| Compound | Space group | Case | observed | Functional | Volume [Å³/atom] |
|---|---|---|---|---|---|
| wurtzite magnesia | P63mc | +1.6% uniaxial strain along [0001] | unstrained MgO (Fm-3m): volume = 9.34 Å³/atom (diffraction) | PBE | 12.6 |
| Rb2PbO3 | Cmcm | +0.8% uniaxial strain along [100] | unstrained Rb2PbO3 (Cmc21): volume = 20.34 Å³/atom (diffraction) | PBE+D3 | 21.2 |
| Hg2AsF | R3m | - | - | PBEsol | 24.3 |
| Ag2CuSn | P-6m2 | at 4 GPa | - | PET-MAD-S 1.6 (machine-learned potential) | 17.3 |
| Mn5NiSnGe | Amm2 | - | - | PBE | 12.9 |
| HfCoPt2Si4 | Pm | - | - | PET-OMat-S (machine-learned potential) | 14.9 |
| ZrWTe8 | P422 | - | - | PET-OMat-S (machine-learned potential) | 30.4 |
| KAg3Se2 | C2/m | +1.6% biaxial strain in the (010) plane | unstrained KAg3Se2 (C2/m): volume = 23.98 Å³/atom (diffraction) | PBEsol | 23.6 |